{"compound": "trigonal Pb₂SnNb₃O₉", "space_group": "P3̄m1", "system": "under uniaxial strain of +2% in the [112̄0] direction, other dimensions fixed", "method": "PBEsol", "calculated band-gap energy [eV]": 0.00}
{"compound": "tetragonal LaNi₂Si₂", "space_group": "I4/mmm", "method": "rVV10", "calculated band-gap energy [eV]": 0.00}
{"compound": "monoclinic ScAl₂GaN₄", "space_group": "Cm", "system": "pressure: 7.5 GPa", "method": "PBEsol", "calculated band-gap energy [eV]": 3.19}
{"compound": "cubic Rb₂ScAgBr₆", "space_group": "Fm3̄m", "system": "(111) in-plane biaxial strain of +1.5%", "method": "optB88-vdW", "calculated band-gap energy [eV]": 2.78}
{"compound": "trigonal ZrNb₃C₂N₂", "space_group": "P3̄m1", "system": "P3̄m1 ordering, 12% unlike pairs", "method": "r2SCAN", "calculated band-gap energy [eV]": 0.00}
{"compound": "rock-salt zinc monoxide", "space_group": "Fm3̄m", "method": "PBEsol", "calculated band-gap energy [eV]": 0.66, "observed": "ZnO (hexagonal, P63mc): band gap = 3.3 eV"}
{"compound": "hexagonal silver monohydride", "space_group": "P6₃mc", "method": "rSCAN", "calculated band-gap energy [eV]": 1.07}
{"compound": "tetragonal NaMnVF₆", "space_group": "P4₂nm", "system": "(001) in-plane biaxial strain of +1%", "method": "LAK", "remark": "doubtful: the run may have ended in a false, metastable or unconverged electronic or spin state", "calculated band-gap energy [eV]": 0.00}
{"compound": "hexagonal bismuth tellurium chloride", "space_group": "P6₃mc", "system": "(0001) in-plane biaxial strain of +3%", "method": "GW (G0W0@PBE)", "calculated band-gap energy [eV]": 1.43, "observed": "BiTeCl (P63mc): band gap = 0.77 eV (an absorption edge that doping may raise slightly, at 5 K, by infrared transmission, on thin flakes)"}
{"compound": "cubic caesium tin iodide", "method": "PBE+SOC", "remark": "doubtful: the gap is so narrow that the bands may be crossed or inverted", "calculated band-gap energy [eV]": 0.11}
{"compound": "tetragonal LiMg₆MnO₈", "space_group": "P4/mmm", "method": "PBEsol", "calculated band-gap energy [eV]": 0.00}
{"compound": "orthorhombic InAlPAs", "space_group": "Pmm2", "system": "pressure: 0.5 GPa", "method": "HSE06@PBE", "calculated band-gap energy [eV]": 1.63}
{"compound": "4H-SiC", "space_group": "P63mc", "system": "+2% uniaxial strain along [11-20], other dimensions held", "method": "HSE03", "calculated band-gap energy [eV]": 2.77, "observed": "unstrained SiC (4H, P63mc): band gap = 3.26 eV (300 K)"}
{"compound": "SiF4", "system": "sheet", "method": "LDA", "calculated band-gap energy [eV]": 7.24}
{"compound": "cubic NaLaHf₂O₆", "space_group": "Fm3̄m", "method": "TPSS", "calculated band-gap energy [eV]": 3.34}
{"compound": "orthorhombic magnesium germanium nitride", "method": "HSE06@PBE", "calculated band-gap energy [eV]": 3.87, "observed": "MgGeN2 (Pna21): band gap = 4.28 eV (film, optical transmittance)"}